wurtzite CdTe (P63mc, #186) by PBEsol => G_VRH 13.81 GPa, E_VRH 37.30 GPa, energy difference ΔE with respect to the zincblende phase 3.64 meV atom⁻¹, Poisson's ratio from the Hill-averaged bulk and shear moduli 0.351, speed of sound (longitudinal, polycrystalline) 3.215 km/s [observed: CdTe (F-43m): shear modulus 14 GPa (polycrystal, 298 K); CdTe (phase not stated): Young's modulus 35.9 GPa (polycrystal, 77 K, hot-pressed Irtran); CdTe (zincblende, F-43m): Poisson's ratio 0.41, longitudinal speed of sound 3.4 km/s (300 K)]
TlY3Zn2 (P-3m1, #164) by PET-OMAD-S (machine-learned potential) => G_VRH 28.18 GPa, E_VRH 73.24 GPa, Γ-point frequency of the computational cell's topmost phonon branch 155.7 cm^-1, alloy formation enthalpy from the Pm-3m parent compounds YTl and YZn -1.818 meV atom⁻¹, Poisson's ratio from the Hill-averaged bulk and shear moduli 0.299, speed of sound (longitudinal, polycrystalline) 3.715 km/s
rock-salt BrNa by PBEsol => G_VRH 12.19 GPa, E_VRH 30.79 GPa, second-order elastic constant C11 45.89 GPa, second-order elastic constant C12 9.48 GPa, second-order elastic constant C44 9.28 GPa [observed: shear modulus 11 GPa (cubic, 293 K, polycrystal average from single-crystal data), Young's modulus 29 GPa, C11 38.7 GPa (rock-salt, single crystal, 293 K), C12 9.7 GPa (rock-salt, single crystal, 293 K), C44 9.98 GPa (cubic, single crystal, 300 K)]
HgH2 (P42/mnm) by PBEsol => G_VRH 6.38 GPa, E_VRH 16.56 GPa, second-order elastic constant C11 17.05 GPa, second-order elastic constant C12 13.47 GPa, second-order elastic constant C13 9.86 GPa
zinc-blende AlAs (F-43m, #216) by PBEsol => G_VRH 39.58 GPa, E_VRH 100.4 GPa, second-order elastic constant C11 108.1 GPa, second-order elastic constant C12 54.40 GPa, second-order elastic constant C44 51.33 GPa [observed: shear modulus 44 GPa, Young's modulus 116 GPa, C11 119.9 GPa (zincblende), C12 57.2 GPa (zinc blende, 300 K), C44 59.4 GPa (cubic, 298 K)]
CdF6Pd (R-3, #148) by PET-OMAD-S (machine-learned potential) => G_VRH 16.18 GPa, E_VRH 40.78 GPa, second-order elastic constant C11 43.54 GPa, second-order elastic constant C12 8.02 GPa, second-order elastic constant C13 28.06 GPa, second-order elastic constant C33 63.66 GPa
rock-salt AgCl (Fm-3m) by PBEsol => G_VRH 7.81 GPa, E_VRH 22.42 GPa, second-order elastic constant C11 78.08 GPa, second-order elastic constant C12 46.77 GPa, second-order elastic constant C44 4.71 GPa [observed: shear modulus 7.1 GPa, Young's modulus 20 GPa, C11 60.1 GPa (single crystal, 293 K, ultrasonic), C12 36.4 GPa (rock-salt, single crystal, 300 K), C44 6.892 GPa (single crystal, 20 K, ultrasonic)]
NaCl-type HLi by PET-OMAD-S (machine-learned potential) => G_VRH 37.62 GPa, E_VRH 84.54 GPa, second-order elastic constant C11 87.12 GPa, second-order elastic constant C12 12.61 GPa, second-order elastic constant C44 37.86 GPa, Poisson's ratio from the Hill-averaged bulk and shear moduli 0.124 [observed: shear modulus 36 GPa (isotropic average of measured elastic constants), Young's modulus 77.6 GPa (polycrystal, 298 K, 7Li isotope, ultrasound), C11 63.6 GPa (single crystal, ultrasonic sound velocity), C12 14.85 GPa (single crystal, 298 K, natural Li isotopes, adiabatic), C44 47.2 GPa (0 K, adiabatic, 7Li isotope), Poisson's ratio 0.08 (polycrystal, 298 K, 7Li isotope, ultrasound)]
AlN3ScY (P3m1, #156) by LDA => G_VRH 132.5 GPa, E_VRH 330.3 GPa, second-order elastic constant C11 395.8 GPa, second-order elastic constant C12 139.2 GPa, second-order elastic constant C13 107.8 GPa
CMoTi (I-4m2, #119) by PET-MAD-S 1.6 (machine-learned potential) => G_VRH 103.6 GPa, E_VRH 263.8 GPa, second-order elastic constant C11 457.5 GPa, second-order elastic constant C12 102.2 GPa, second-order elastic constant C13 102.0 GPa, second-order elastic constant C33 266.8 GPa
half-Heusler BiCuMg by PET-OMAD-S (machine-learned potential) => G_VRH 30.05 GPa, E_VRH 77.07 GPa, second-order elastic constant C11 93.06 GPa, second-order elastic constant C12 41.91 GPa, second-order elastic constant C44 33.48 GPa, Poisson's ratio from the Hill-averaged bulk and shear moduli 0.282
CNb2Si (P-6m2, #187) by PET-OMAD-S (machine-learned potential) => G_VRH 100.4 GPa, E_VRH 257.3 GPa, second-order elastic constant C11 288.8 GPa, second-order elastic constant C12 163.4 GPa, second-order elastic constant C13 117.5 GPa, second-order elastic constant C33 395.9 GPa
N2TaWZr2 (P4mm, #99) by PET-OMat-S (machine-learned potential) => G_VRH 55.78 GPa, E_VRH 147.2 GPa, second-order elastic constant C11 305.6 GPa, second-order elastic constant C12 178.7 GPa, second-order elastic constant C13 100.5 GPa, second-order elastic constant C33 108.1 GPa
α-GeTe (R3m), +1% biaxial strain in the (0001) plane by PBEsol => G_VRH 30.21 GPa, E_VRH 73.16 GPa, second-order elastic constant C11 101.1 GPa, second-order elastic constant C12 16.85 GPa, second-order elastic constant C13 24.72 GPa [observed: unstrained GeTe (R3m): shear modulus 20 GPa (resonant ultrasound spectroscopy at room temperature), Young's modulus 50.9 GPa (resonant ultrasound spectroscopy at room temperature)]
Au2Bi (Fd-3m, #227), at 2 GPa by PET-OMAD-S (machine-learned potential) => G_VRH 28.20 GPa, E_VRH 78.92 GPa, second-order elastic constant C11 160.8 GPa, second-order elastic constant C12 115.3 GPa, second-order elastic constant C44 32.56 GPa, Poisson's ratio from the Hill-averaged bulk and shear moduli 0.399
ilmenite CdO3Ti (R-3, #148) by PET-OMAD-S (machine-learned potential) => G_VRH 49.27 GPa, E_VRH 134.2 GPa, second-order elastic constant C11 281.0 GPa, second-order elastic constant C12 152.7 GPa, second-order elastic constant C13 107.1 GPa, second-order elastic constant C33 204.6 GPa [observed: CdO3Ti (perovskite, Pnma): shear modulus 98 GPa (isotropic aggregate)]
CsCl-type CsI by AM05 => G_VRH 7.30 GPa, E_VRH 18.10 GPa, second-order elastic constant C11 24.43 GPa, second-order elastic constant C12 5.21 GPa, second-order elastic constant C44 6.06 GPa [observed: shear modulus 7.1 GPa (cubic, polycrystal, 293 K), Young's modulus 18 GPa, C11 24.5 GPa (single crystal, 293 K, ultrasonic), C12 6.6 GPa (CsCl structure, 298 K, adiabatic), C44 6.2 GPa (cesium chloride, single crystal)]
Ga3AlP4 (P-4m2) by PET-OMAD-S (machine-learned potential) => G_VRH 44.02 GPa, E_VRH 111.5 GPa, second-order elastic constant C11 147.1 GPa, second-order elastic constant C12 31.33 GPa, second-order elastic constant C13 59.51 GPa, second-order elastic constant C33 119.4 GPa
Ba2ClN (R-3m, #166) by LDA => G_VRH 21.54 GPa, E_VRH 56.73 GPa, second-order elastic constant C11 76.56 GPa, second-order elastic constant C12 33.73 GPa, second-order elastic constant C13 39.00 GPa
AlB3N4 (P-43m, #215) by PBEsol => G_VRH 243.9 GPa, E_VRH 581.7 GPa, second-order elastic constant C11 559.2 GPa, second-order elastic constant C12 193.7 GPa, second-order elastic constant C44 295.8 GPa
half-Heusler ScAuSn (F-43m) by PET-OMAD-S (machine-learned potential) => G_VRH 43.72 GPa, E_VRH 113.6 GPa, second-order elastic constant C11 135.2 GPa, second-order elastic constant C12 73.78 GPa, second-order elastic constant C44 55.38 GPa, Poisson's ratio from the Hill-averaged bulk and shear moduli 0.299
L10 AuPd by LDA => G_VRH 54.34 GPa, E_VRH 150.2 GPa, Γ-point frequency of the computational cell's topmost phonon branch 201.4 cm^-1, mixing enthalpy (reference states: Pd and Au, both in space group Fm-3m) -77.33 meV atom⁻¹, Poisson's ratio from the Hill-averaged bulk and shear moduli 0.382, speed of sound (longitudinal, polycrystalline) 4.163 km/s
FeHfSi (Pnma, #62) by PET-OMAD-S (machine-learned potential) => G_VRH 87.87 GPa, E_VRH 226.5 GPa, Poisson's ratio from the Hill-averaged bulk and shear moduli 0.289, speed of sound (longitudinal, polycrystalline) 5.367 km/s, isotropic aggregate VS 2.925 km/s, elastic-constant Debye temperature TD 401.7 K
Hf2N4NbZr (I-4m2, #119) by SevenNet-l3i5 (machine-learned potential) => G_VRH 103.4 GPa, E_VRH 275.4 GPa, second-order elastic constant C11 483.1 GPa, second-order elastic constant C12 174.4 GPa, second-order elastic constant C13 158.6 GPa, second-order elastic constant C33 499.6 GPa
wurtzite InN (P63mc, #186), -0.8% biaxial strain in the (0001) plane by PBEsol => G_VRH 53.46 GPa, E_VRH 142.4 GPa, second-order elastic constant C11 218.6 GPa, second-order elastic constant C12 112.5 GPa, second-order elastic constant C13 92.30 GPa, second-order elastic constant C33 237.6 GPa [observed: InN (P63mc): C11 225 GPa (film, grazing-incidence inelastic x-ray scattering), C13 108 GPa (film, grazing-incidence inelastic x-ray scattering), C33 265 GPa (film, grazing-incidence inelastic x-ray scattering); unstrained InN (wurtzite, P63mc): C12 104 GPa (300 K)]
ordered Sc0.5Al0.5N (R-3m, #166), -2.4% biaxial strain in the (0001) plane by PBEsol => G_VRH 186.4 GPa, E_VRH 455.6 GPa, second-order elastic constant C11 551.6 GPa, second-order elastic constant C12 160.7 GPa, second-order elastic constant C13 113.6 GPa
ordered Si0.5Sn0.5 (P-6m2, #187), -0.8% biaxial strain in the (0001) plane by PBEsol => G_VRH 37.67 GPa, E_VRH 94.73 GPa, second-order elastic constant C11 124.3 GPa, second-order elastic constant C12 41.70 GPa, second-order elastic constant C13 27.57 GPa, second-order elastic constant C33 143.1 GPa
rock-salt RbCl (Fm-3m) by PBEsol => G_VRH 8.41 GPa, E_VRH 21.59 GPa, second-order elastic constant C11 39.09 GPa, second-order elastic constant C12 5.39 GPa, second-order elastic constant C44 5.07 GPa [observed: shear modulus 7.69 GPa (rock salt, 300 K, Hill average of single-crystal elastic constants, resonance), Young's modulus 19.73 GPa (NaCl structure, polycrystal, 298 K, Voigt-Reuss-Hill average of single-crystal constants, from single-crystal elastic constants), C11 36.3 GPa (295 K), C12 6.2 GPa (rock salt, single crystal), C44 4.68 GPa (cubic, single crystal, 300 K)]
ordered Ba0.75Sr0.25Te (Pm-3m, #221) by PBEsol => G_VRH 18.52 GPa, E_VRH 46.78 GPa, Γ-point frequency of the computational cell's topmost phonon branch 111.6 cm^-1, alloy formation enthalpy from the Fm-3m parent compounds BaTe and SrTe 14.51 meV atom⁻¹, Poisson's ratio from the Hill-averaged bulk and shear moduli 0.263, speed of sound (longitudinal, polycrystalline) 3.338 km/s
ordered Zn0.5Hg0.5S (P-4m2, #115) by PBEsol => G_VRH 22.87 GPa, E_VRH 61.81 GPa, Γ-point frequency of the computational cell's topmost phonon branch 299.6 cm^-1, alloy formation enthalpy from the F-43m parent compounds ZnS and HgS 17.73 meV atom⁻¹, Poisson's ratio from the Hill-averaged bulk and shear moduli 0.351, speed of sound (longitudinal, polycrystalline) 4.010 km/s
Bi2K (Fd-3m, #227) by PET-OMAD-S (machine-learned potential) => G_VRH 11.91 GPa, E_VRH 31.60 GPa, second-order elastic constant C11 43.19 GPa, second-order elastic constant C12 24.13 GPa, second-order elastic constant C44 13.82 GPa, Poisson's ratio from the Hill-averaged bulk and shear moduli 0.327
rock-salt IRb (Fm-3m, #225) by rSCAN => G_VRH 5.55 GPa, E_VRH 14.17 GPa, second-order elastic constant C11 26.82 GPa, second-order elastic constant C12 2.52 GPa, second-order elastic constant C44 3.08 GPa [observed: shear modulus 5.03 GPa, Young's modulus 13.04 GPa (NaCl structure, polycrystal, 298 K, Voigt-Reuss-Hill average of single-crystal constants, from single-crystal elastic constants), C11 25.6 GPa (single crystal, 298 K, adiabatic), C12 3.7 GPa (295 K), C44 2.9 GPa (rocksalt, low-temperature limit)]